Simulation summary

* zinc-blende CdSe (F-43m), -1.6% uniaxial strain along [001]: PBEsol on HSE06 bands + spin-orbit coupling isotropically averaged electron mobility μe at 300 K 756.2 cm² V⁻¹ s⁻¹, μe along the stress axis at 300 K 755.0 cm² V⁻¹ s⁻¹, electron mobility μe at 300 K averaged over directions normal to the stress axis 756.8 cm² V⁻¹ s⁻¹, μh (300 K, directional average) 55.20 cm² V⁻¹ s⁻¹, 300 K mobility of holes in the loading direction 65.82 cm² V⁻¹ s⁻¹, average hole mobility perpendicular to the stress at 300 K 49.90 cm² V⁻¹ s⁻¹; vs observed: unstrained CdSe (zincblende, F-43m): hole mobility = 10 cm²/(V s) (intrinsic); unstrained CdSe (β, F-43m): electron mobility = 500 cm²/(V s) (single crystal, 300 K, largest measured, nearly pure)
* NaCl-type calcium sulphide, ε_[001] = +1%, uniaxial: PBEsol on HSE06 bands + spin-orbit coupling isotropically averaged electron mobility μe at 300 K 78.02 cm² V⁻¹ s⁻¹, μe along the stress axis at 300 K 79.69 cm² V⁻¹ s⁻¹, electron mobility μe at 300 K averaged over directions normal to the stress axis 77.18 cm² V⁻¹ s⁻¹
* ordered Ga₀.₅Al₀.₅N (P3m1): PBEsol on HSE06 bands + spin-orbit coupling isotropically averaged electron mobility μe at 300 K 1053 cm² V⁻¹ s⁻¹, μe in the basal plane at 300 K 1131 cm² V⁻¹ s⁻¹, c-axis component of the electron mobility tensor at 300 K 895.0 cm² V⁻¹ s⁻¹, μh (300 K, directional average) 40.62 cm² V⁻¹ s⁻¹, in-plane (ab) hole mobility at 300 K 50.59 cm² V⁻¹ s⁻¹, hole drift mobility μp (∥ c, T = 300 K) 20.67 cm² V⁻¹ s⁻¹; vs observed: Ga0.5Al0.5N (alloy, P63mc): electron mobility = 74 cm²/(V s) (film, 4.4e+18 carriers per cm³, n-type, Si-In co-doped); Ga0.5Al0.5N (alloy, wurtzite, P63mc): hole mobility = 2.7 cm²/(V s) (film, 2.2e+17 carriers per cm³, p-type, Mg-doped, on AlN/sapphire template)
* ordered AlP₀.₅As₀.₅ (P-4m2), biaxially strained by +1.5% in the (001) plane: PBEsol on HSE06 bands + spin-orbit coupling (remark: doubtful) isotropically averaged electron mobility μe at 300 K 574.9 cm² V⁻¹ s⁻¹, mean μe in the strained plane at 300 K 483.5 cm² V⁻¹ s⁻¹, electron mobility μ⊥ (perpendicular to the strained plane, T = 300 K) 757.8 cm² V⁻¹ s⁻¹, μh (300 K, directional average) 200.2 cm² V⁻¹ s⁻¹, out-of-plane hole mobility at 300 K (normal to the strain plane) 247.8 cm² V⁻¹ s⁻¹
* ordered Sc₀.₅In₀.₅N (R-3m), [0001], [1-100] shear strain component = +5.4%: PBEsol on HSE06 bands + spin-orbit coupling (remark: doubtful) isotropically averaged electron mobility μe at 300 K 129.0 cm² V⁻¹ s⁻¹, μh (300 K, directional average) 130.2 cm² V⁻¹ s⁻¹
* zinc blende aluminium arsenide (F-43m), ε_[001] = +0.5%, uniaxial: PBEsol on HSE06 bands + spin-orbit coupling isotropically averaged electron mobility μe at 300 K 453.6 cm² V⁻¹ s⁻¹, μe along the stress axis at 300 K 548.2 cm² V⁻¹ s⁻¹, electron mobility μe at 300 K averaged over directions normal to the stress axis 406.2 cm² V⁻¹ s⁻¹, μh (300 K, directional average) 190.4 cm² V⁻¹ s⁻¹, 300 K mobility of holes in the loading direction 182.0 cm² V⁻¹ s⁻¹, average hole mobility perpendicular to the stress at 300 K 194.7 cm² V⁻¹ s⁻¹; vs observed: unstrained AlAs (F-43m): hole mobility = 100 cm²/(V s) (300 K); unstrained AlAs (cubic, F-43m): electron mobility = 180 cm²/(V s) (300 K)
* ordered Sn₀.₅Si₀.₅O₂ (Cmmm): PBEsol on HSE06 bands + spin-orbit coupling isotropically averaged electron mobility μe at 300 K 307.6 cm² V⁻¹ s⁻¹
* AlBN2 (P-4m2), -1% biaxial strain in the (110) plane: PBEsol on HSE06 bands + spin-orbit coupling isotropically averaged electron mobility μe at 300 K 668.9 cm² V⁻¹ s⁻¹, mean μe in the strained plane at 300 K 605.4 cm² V⁻¹ s⁻¹, electron mobility μ⊥ (perpendicular to the strained plane, T = 300 K) 795.9 cm² V⁻¹ s⁻¹, μh (300 K, directional average) 114.5 cm² V⁻¹ s⁻¹, average hole mobility in the strained plane at 300 K 114.6 cm² V⁻¹ s⁻¹, out-of-plane hole mobility at 300 K (normal to the strain plane) 114.3 cm² V⁻¹ s⁻¹
* ordered Sc₀.₅Al₀.₅N (R3m), ε_[1-100] = -0.5%, uniaxial: PBEsol on HSE06 bands + spin-orbit coupling isotropically averaged electron mobility μe at 300 K 33.81 cm² V⁻¹ s⁻¹, μe along the stress axis at 300 K 26.90 cm² V⁻¹ s⁻¹, electron mobility μe at 300 K averaged over directions normal to the stress axis 37.27 cm² V⁻¹ s⁻¹
* rock salt strontium sulphide, ε_[001] = -0.5%, uniaxial: PBEsol on HSE06 bands + spin-orbit coupling isotropically averaged electron mobility μe at 300 K 56.37 cm² V⁻¹ s⁻¹, μe along the stress axis at 300 K 55.89 cm² V⁻¹ s⁻¹, electron mobility μe at 300 K averaged over directions normal to the stress axis 56.60 cm² V⁻¹ s⁻¹
* CuAu-ordered GaAlAs2 (P-4m2), +0.8% uniaxial strain along [001]: PBEsol on HSE06 bands + spin-orbit coupling isotropically averaged electron mobility μe at 300 K 1379 cm² V⁻¹ s⁻¹, μe along the stress axis at 300 K 1508 cm² V⁻¹ s⁻¹, electron mobility μe at 300 K averaged over directions normal to the stress axis 1315 cm² V⁻¹ s⁻¹, μh (300 K, directional average) 254.6 cm² V⁻¹ s⁻¹, 300 K mobility of holes in the loading direction 229.9 cm² V⁻¹ s⁻¹, average hole mobility perpendicular to the stress at 300 K 267.0 cm² V⁻¹ s⁻¹
* AlBAs₂ (R3m), biaxially strained by -0.75% in the (0001) plane: PBEsol on HSE06 bands + spin-orbit coupling isotropically averaged electron mobility μe at 300 K 391.6 cm² V⁻¹ s⁻¹, mean μe in the strained plane at 300 K 342.4 cm² V⁻¹ s⁻¹, electron mobility μ⊥ (perpendicular to the strained plane, T = 300 K) 490.0 cm² V⁻¹ s⁻¹, μh (300 K, directional average) 655.5 cm² V⁻¹ s⁻¹, average hole mobility in the strained plane at 300 K 888.6 cm² V⁻¹ s⁻¹, out-of-plane hole mobility at 300 K (normal to the strain plane) 189.4 cm² V⁻¹ s⁻¹
* B₂AsSb (R3m), ε_[0001] = +0.75%, uniaxial: PBEsol on HSE06 bands + spin-orbit coupling isotropically averaged electron mobility μe at 300 K 676.4 cm² V⁻¹ s⁻¹, μe along the stress axis at 300 K 718.6 cm² V⁻¹ s⁻¹, electron mobility μe at 300 K averaged over directions normal to the stress axis 655.4 cm² V⁻¹ s⁻¹, μh (300 K, directional average) 3207 cm² V⁻¹ s⁻¹, 300 K mobility of holes in the loading direction 1216 cm² V⁻¹ s⁻¹, average hole mobility perpendicular to the stress at 300 K 4203 cm² V⁻¹ s⁻¹
* ordered Sc₀.₅Ga₀.₅N (P3m1), biaxially strained by +1.5% in the (0001) plane: PBEsol on HSE06 bands + spin-orbit coupling isotropically averaged electron mobility μe at 300 K 590.7 cm² V⁻¹ s⁻¹, mean μe in the strained plane at 300 K 740.2 cm² V⁻¹ s⁻¹, electron mobility μ⊥ (perpendicular to the strained plane, T = 300 K) 291.7 cm² V⁻¹ s⁻¹
* BeZnS2 (P-4m2), -3.6% uniaxial strain along [001]: PBEsol on HSE06 bands + spin-orbit coupling (remark: doubtful) isotropically averaged electron mobility μe at 300 K 100.4 cm² V⁻¹ s⁻¹, μe along the stress axis at 300 K 47.60 cm² V⁻¹ s⁻¹, electron mobility μe at 300 K averaged over directions normal to the stress axis 126.9 cm² V⁻¹ s⁻¹, μh (300 K, directional average) 86.69 cm² V⁻¹ s⁻¹, 300 K mobility of holes in the loading direction 87.61 cm² V⁻¹ s⁻¹, average hole mobility perpendicular to the stress at 300 K 86.23 cm² V⁻¹ s⁻¹
* GaAl3N4 (I-42m): PBEsol on HSE06 bands + spin-orbit coupling isotropically averaged electron mobility μe at 300 K 444.5 cm² V⁻¹ s⁻¹, μe in the basal plane at 300 K 434.6 cm² V⁻¹ s⁻¹, c-axis component of the electron mobility tensor at 300 K 464.1 cm² V⁻¹ s⁻¹, mean μe in the strained plane at 300 K 449.4 cm² V⁻¹ s⁻¹, electron mobility μ⊥ (perpendicular to the strained plane, T = 300 K) 434.6 cm² V⁻¹ s⁻¹, μh (300 K, directional average) 30.76 cm² V⁻¹ s⁻¹; vs observed: Al0.75Ga0.25N (alloy, P63mc): electron mobility = 24 cm²/(V s) (film, 7.3e+18 carriers per cm³, n-type, Si-doped), electron mobility = 23.3 cm²/(V s) (film, 8.1e+18 carriers per cm³, n-type, Si-doped), electron mobility = 26 cm²/(V s) (film, doped, 5.6e+18 carriers per cm³, 295 K, Hall mobility, Hall effect)